Crystal, Space group, System, Method, Theoretical largest E_g near the Fermi energy [eV], Theoretical energy gap between occupied and unoccupied states [eV], lab value
Cs2CaCd2Te4, C2/m, "neutral Cd interstitial, 36-atom cell", r²SCAN, 1.227, 1.227, -
CaSnN2, R-3m, -, PBEsol+SOC, 1.588, 1.588, band gap = 2.3 eV (UV-vis diffuse reflectance)
Li2PdBr6, P-31m, -, M05-2X, 4.738, 4.738, -
tetragonal PbO, -, "Ni on the Pb site, site fraction 1/16", rev-vdW-DF2, 0.921, 0.921, "undoped PbO (α-PbO litharge, tetragonal, P4/nmm): band gap = 1.92 eV"
HgZn₇SeTe₇, No. 6, "neutral missing Zn atom (site 7 of 7), 32-atom simulation cell", r²SCAN, 1.046, 0.000, -
K₂CuSb, No. 63, "Ba on the K site, site fraction 1/16", HSE, 1.565, 0.000, -
Fr₂Ni₃S₄, No. 69, -, HSE, 2.400, 2.400, -
RbEuS2O8, C2/c, -, GGA-PBEsol, 3.801, 0.000, -